## Ti5Mn4Co in P4/mmm, #123, (110) slab, thickness t = 4.2 Å
r²SCAN results
remark: doubtful
calculated band gap: 0.00 eV

## 6H-PbI2 in P3m1, sheet, 1 layer
GLLB-SC results
calculated band gap: 4.27 eV
experiment: PbI2 (R-3m): band gap 2.8 eV (film, 2 layers, scanning tunnelling spectroscopy)

## barium orthothiosilicate in P21/m, #11
TASK results
calculated band gap: 4.54 eV

## HfGeTe in P4/nmm, #129, (100) slab, thickness t = 9.6 Å
HSE06 results
calculated band gap: 0.00 eV